Simulation summary

* manganese tetraboride (MnB4) [P2_1/c]: r2SCAN+rVV10 (remark: in its own antiferromagnetic order) magnetization M 0.00 μ_B/atom
* CaCu5-type lanthanum pentanickel [P6/mmm]: AM05 magnetization M 0.21 μ_B/atom
* pyrochlore Cd2Re2O7: HSE magnetization M 0.36 μ_B/atom
* tetragonal cerium vanadate [I4_1/amd]: HSEsol (remark: in its own antiferromagnetic order) magnetization M 0.00 μ_B/atom
* alabandite (manganese sulfide): LDA magnetization M 1.79 μ_B/atom
* CeRh3 [Pm-3m]: rVV10 magnetization M 0.00 μ_B/atom
* barium cobalt fluoride BaCoF4 [Cmc2_1]: r2SCAN+rVV10 (remark: in its own antiferromagnetic order) magnetization M 0.00 μ_B/atom
* D022 VPt3: LAK (remark: in its own antiferromagnetic order) magnetization M 0.00 μ_B/atom [lab value: saturation moment per atom 0.025 μB (4.2 K, high-field magnetization to 150 kOe)]